According to HISS+SOC, trirutile Bi2MgO6 has a theoretical width of the largest electronic gap close to E_F of 2.383 eV and a theoretical energy separation between the highest filled and lowest empty states of 2.383 eV. Experimentally, Bi2MgO6 (P42/mnm) has a band gap of 1.8 eV (powder, optical band gap).